Simulation summary

With DFT-r2SCAN, we obtain for AlAu₂Mn (space group Pmmm, no. 47) (lattice fixed to that of MnAu₂Ga) an average DOS within approximately ±0.4 eV of the Fermi level of 0.376 states/eV per atom and a largest single-site spin moment (m_max) of 4.099 μB.
Calculations on ScY₃O₆ (space group R3, no. 146) (-0.8% [0001] uniaxial strain) with DFT-HSE06 yield a computed band gap of 6.20 eV.
Calculations on Au₃Mn₂ (space group I4/mmm, no. 139) with DFT (LDA) yield a volume of 15.5 A^3/atom.
Calculations on MnGe (space group P6/mmm, no. 191) (↑↓↑↓ spin stacking of (0001) planes) with HSE12s yield an average DOS within approximately ±0.4 eV of the Fermi level of 0.420 states/eV per atom, a largest single-site spin moment (m_max) of 4.389 μB and an energy referenced to the solution from a ferromagnetic initial guess of 128.9 meV per Mn atom. Experiment gives MnGe (B20, P213) an ordered moment of 1.81 μB (for Mn, neutron powder diffraction).
With HSE06+D3, we obtain for La₂GeBr₂ (space group P3̄m1, no. 164) (applied [11̄00]–[112̄0] shear of +2.25%) an average distance from each atom to its closest neighbor of 3.061 angstrom, a d_min(Br–first shell) of 3.084 angstrom and a distance from Br to its farthest first-shell neighbor of 3.096 angstrom.
Calculations on Pd₃Nb₄ (space group P6/mmm, no. 191) with PET-MAD-S 1.6 (machine-learned potential) yield a bulk modulus K of 191 GPa.
Calculations on Ga2Al4P3Sb3 (space group P-4m2) (-3.6% biaxial strain in the (001) plane) with DFT-HSE06 yield an out-of-plane strain ε_⊥ for the (001) orientation of 3.204 %.
Calculations on C8H9NOS (space group P-1) (at 4.5 GPa) with r2SCAN+D3(BJ) (remark: doubtful) yield a CBM effective mass of 2.66 m0.
With DFT (LDA), we obtain for Ru₂CeAs₂ (space group I4/mmm, no. 139) (-1% equibiaxial strain in (001)) a total magnetic moment per atom of 0.07 Bohr magnetons per atom. As measured, unstrained Ru2CeAs2 (I4/mmm) has a saturation moment per atom of 0.234 μB (powder, in a saturating field, along c, 2 K, high-field magnetisation along the easy axis).
With DD-r2SCANH, we obtain for CaO₆Cl₂ (space group C2/c, no. 15) (lattice fixed to that of CaO₆Br₂) a computed direct gap E_g,dir of 9.263 eV.
With MACE-MPA-0 (machine-learned potential), we obtain for Mg2HgSSe2 (space group Cmc21) a bulk modulus K of 46 GPa.
Calculations on Al₂Cu₄Y (space group I4/mmm, no. 139) (-1.2% equibiaxial strain in (001)) with DFT-r2SCAN yield an a of 6.278 angstrom, a unit-cell parameter c of 5.135 angstrom, a density ρ of 6.516 g/cm3, an average distance from each atom to its closest neighbor of 2.493 angstrom, a d_min(Cu–first shell) of 2.393 angstrom and a distance from Cu to its farthest first-shell neighbor of 3.075 angstrom.